First-principles data

DFT-HSE06 run on Nb4Mn2Ir4NiPtAl4 (I-42m, No. 121) (remark: doubtful: it includes the strain energy of another functional's geometry) finished: formation energy = -0.49 eV per atom
SOGGA run on IrPb (Cmcm) finished: volume = 20.5 Å³ per atom [experiment: IrPb (P63/mmc): volume 19.21 Å³/atom (diffraction)]
DFT-PBEsol run on K2LiAgBr2Cl2 (Pmm2) finished: extinction coefficient at 193 nm = 0.649
DFT-HSE06 run on GaAl5P5As (P3m1), -2.4% biaxial strain in the (0001) plane finished: strain normal to the (0001) plane = 1.395 %
revTPSS run on Rb2CaSe2O8 (R-3m, No. 166) finished: mean electron effective mass = 0.50 electron masses
HISS run on Cd2SeTe (P3m1, No. 156) finished: volume = 31.6 Å³ per atom
RPA@r2SCAN run on HfMoNb intermetallic (P3m1, No. 156) finished: formation energy = -0.01 eV per atom
PBEsol+DMFT run on nickel germanide (Ni3Ge) (Imma, No. 74), with the lattice vectors of Pt3Ge finished: largest lasting moment of a d shell in the paramagnet = 0.260 μB, largest instantaneous moment of a d shell = 1.036 μB, mass enhancement of the quasiparticles = 2.133
PET-OMAD-S (machine-learned potential) run on Ga7P2AsSb4 (R3m, No. 160) (remark: without LO-TO splitting) finished: highest zone-center phonon frequency = 341 cm⁻¹
DFT-PBEsol run on Ta5In2C3 (R-3m) finished: volume = 14.4 Å³ per atom
rev-vdW-DF2 run on Sc6SeTe8 (P3m1, No. 156), biaxially strained by +2% in the (0001) plane finished: energy relative to the unstrained cell = 5.842 meV/atom, mean in-plane stress, positive in tension = 1.621 GPa
DFT-r2SCAN run on HfZr2S3Se3 (R3, No. 146) finished: hole mass (harmonic mean over directions) = 0.351 m_e
rev-vdW-DF2 run on Y2CBrCl (Cm, No. 8), Cm ordering finished: computed band gap = 0.86 eV
optB88-vdW run on Ta3PdNi2 intermetallic (P4/mmm, No. 123) (remark: doubtful: it includes the strain energy of another functional's geometry) finished: formation energy = -0.22 eV per atom
optB88-vdW run on Ca2Rh intermetallic (I4/mmm, No. 139) finished: volume = 26.2 Å³ per atom
DFT-HSE06 run on vanadium indium nitride (V3InN) (Cmcm, No. 63) finished: density of states within about 0.2 eV of the Fermi level = 0.410 states/eV per atom